DFT (PBEsol) run on NbNiB₃ (Cmcm, no. 63), compare: mixture finished: V_0 (PBEsol) = 8.70 Å³/atom, PBEsol formation enthalpy ΔH_f at 0 K = -0.580 eV atom⁻¹, PBEsol max. site moment = 0.00 μB
DFT (PBEsol) run on BaIn2Sb4 (Pnma), compare: mixture finished: V_0 (PBEsol) = 31.71 Å³/atom, PBEsol formation enthalpy ΔH_f at 0 K = -0.376 eV atom⁻¹
DFT (PBEsol) run on calcium metaborate (Pbcn, no. 60), compare: structure finished: V_0 (PBEsol) = 10.93 Å³/atom, PBEsol formation enthalpy ΔH_f at 0 K = -2.760 eV atom⁻¹ [experiment: volume = 10.98 Å³/atom (diffraction), formation enthalpy = -2031 kJ/mol (orthorhombic)]
DFT (PBEsol) run on ZrNbC₂ (R3̄m, no. 166), compare: elements finished: V_0 (PBEsol) = 11.79 Å³/atom, PBEsol formation enthalpy ΔH_f at 0 K = -0.797 eV atom⁻¹
DFT (PBEsol) run on hcp elemental iron, compare: elements finished: V_0 (PBEsol) = 9.81 Å³/atom, PBEsol formation enthalpy ΔH_f at 0 K = 0.008 eV atom⁻¹, PBEsol max. site moment = 0.00 μB [experiment: Fe (Im-3m): volume = 11.77 Å³/atom (300 K, diffraction)]
DFT (PBEsol) run on In₃₂P₃₁N (P4̄3m, no. 215), compare: mixture finished: V_0 (PBEsol) = 25.01 Å³/atom, PBEsol formation enthalpy ΔH_f at 0 K = -0.193 eV atom⁻¹
DFT (PBEsol) run on SrGa₂Ge₂O₈ (C2/c, no. 15), compare: structure finished: V_0 (PBEsol) = 15.02 Å³/atom, PBEsol formation enthalpy ΔH_f at 0 K = -2.041 eV atom⁻¹ [experiment: SrGa2Ge2O8 (P21/c): volume = 14.68 Å³/atom (diffraction)]
DFT (PBEsol) run on Zr₃N (R3̄c, no. 167), compare: mixture finished: V_0 (PBEsol) = 17.66 Å³/atom, PBEsol formation enthalpy ΔH_f at 0 K = -1.020 eV atom⁻¹